First-principles data

PBE run on CoNiSi₄ (space group P4/mmm, tetragonal), -2.4% biaxial strain in the (001) plane finished: unit-cell parameter a = 3.710 angstrom, c lattice constant = 5.553 angstrom, crystal density = 4.997 g cm⁻³, mean nearest-neighbour distance = 2.306 angstrom, d_min(Si–first shell) = 2.300 angstrom, longest Si–neighbour distance in the first coordination sphere = 2.831 angstrom
LDA (VWN) run on Cl₃KNa₂ (space group Immm, orthorhombic), +3% uniaxial strain along [100], other dimensions held finished: computed E_g^dir = 4.555 eV
LDA run on PbSn3O4 (space group Cm), at 2 GPa finished: computed E_g^dir = 1.346 eV
PBEsol run on N₂VZr (space group P3̄m1, trigonal) (remark: without LO-TO splitting) finished: top zone-centre optical mode = 575 cm-1
HSE06@PBE run on ordered PbZr₀.₅Hf₀.₅O₃ (space group Fm3̄m, cubic) finished: computed energy gap = 3.51 eV
LDA run on KMgSb (space group P4/nmm, tetragonal) finished: unit-cell parameter a = 4.720 angstrom, c lattice constant = 8.055 angstrom, crystal density = 3.426 g cm⁻³, mean nearest-neighbour distance = 3.102 angstrom, d_min(Mg–first shell) = 2.884 angstrom, longest Mg–neighbour distance in the first coordination sphere = 2.884 angstrom [lab value: a = 4.812, c = 8.202 Å]
SevenNet-l3i5 (machine-learned potential) run on CuPt-ordered Ga₀.₅Al₀.₅As, -1.5% uniaxial strain along [0001] finished: volume = 23.6 Å³ per atom
PBE0@PBE run on CHfO₆Si (space group P1, triclinic) finished: computed E_g^dir = 7.513 eV
PBEsol run on ordered Ga₀.₅Al₀.₅ (space group R3̄m, rhombohedral) (remark: doubtful: the k-mesh, or the interpolation on it, may be too coarse; without LO-TO splitting) finished: top zone-centre optical mode = 264 cm-1
PBE run on TeYb (space group Fm3̄m, cubic) (remark: 4f levels left out) finished: near-Fermi-level density of states (DOS, window half-width ≈ 0.2 eV) = 0.688 states/eV per atom, mean Fermi speed = 1.215 10⁵ m/s
GW (G0W0 from PBE) run on cubic O₃SrTi, +2.4% biaxial strain in the (001) plane finished: computed E_g^dir = 3.412 eV [lab value: unstrained O3SrTi (perovskite, Pm-3m): smallest direct gap 3.75 eV (ellipsometry)]
PBE run on Be₃CdS₂Se₂ (space group P3m1, trigonal), at 8 GPa finished: volume = 16.7 Å³ per atom
PET-MAD-S 1.6 (machine-learned potential) run on rock-salt SnSe (space group Fm-3m), on the lattice of PbSe finished: K_0 = 36 GPa [lab value: unstrained SnSe (GeS-type orthorhombic (Phase I), Pnma): bulk modulus 39.8 GPa (powder, 300 K, EOS fit to synchrotron XRD P-V data)]
r2SCAN run on phosgenite-type Br₂CO₃Pb₂, at 2.5 GPa finished: hole eff. mass (directional harmonic avg.) = 0.780 m_e
SevenNet-l3i5 (machine-learned potential) run on Ba2TiPbO6 (space group Fm-3m) finished: isotropic shear modulus μ (Hill approximation) = 76.77 GPa, E_Hill = 194.1 GPa, elastic tensor component C11 = 235.7 GPa, elastic tensor component C12 = 88.08 GPa, elastic tensor component C44 = 78.81 GPa, Poisson's ratio (Hill) = 0.264
GW (G0W0 from PBE) run on MgZnF4 (space group Cmmm), +3% shear strain between [010] and [001] finished: computed energy gap = 8.77 eV
r2SCAN+D3(BJ) run on ordered Sn₀.₅Si₀.₅S₀.₅Se₁.₅, nanosheet (remark: doubtful) finished: VBM depth below vacuum = 5.83 eV
PET-OMat-S (machine-learned potential) run on BaS₃Ta (space group P6₃/mmc, hexagonal) finished: volume = 24.3 Å³ per atom [lab value: volume 23.31 Å³/atom (diffraction)]
HSE06@PBE run on ordered Ga₀.₅Al₀.₅N (space group P3m1, trigonal), +4.5% shear strain between [0001] and [1-100] finished: computed E_g^dir = 3.792 eV
PBEsol run on anhydrite (CaO₄S) (space group Cmcm, orthorhombic), -0.5% biaxial strain in the (100) plane finished: unit-cell parameter a = 7.007 angstrom, b = 6.152 angstrom, c lattice constant = 6.968 angstrom, crystal density = 3.010 g cm⁻³, mean nearest-neighbour distance = 1.624 angstrom, d_min(Ca–first shell) = 2.325 angstrom [lab value: CaO4S (Cmcm): a = 6.993, b = 6.242, c = 7.001 Å (diffraction, on the paper's own axes); unstrained CaO4S (Cmcm): density 3 g/cm³ (298 K)]
PBE run on WO3 (space group Pm-3m), +1% biaxial strain in the (001) plane finished: E(ε) − E(0) = 4.874 meV/atom, avg. in-plane stress (+ = tension) = 6.159 GPa
PBE+D3 run on CGe₈Pb₃ (space group Pm, monoclinic), on the lattice of Sn3Ge8C finished: near-Fermi-level density of states (DOS, window half-width ≈ 0.4 eV) = 0.220 states/eV per atom
LDA run on CuAu-ordered In₀.₅Ga₀.₅Sb (space group P4̄m2, tetragonal), +1% biaxial strain in the (001) plane finished: volume = 30.6 Å³ per atom
PBE run on CsCl-type LiAg (space group Pm-3m), +2% uniaxial strain along [110], other dimensions held finished: near-Fermi-level density of states (DOS, window half-width ≈ 0.2 eV) = 0.294 states/eV per atom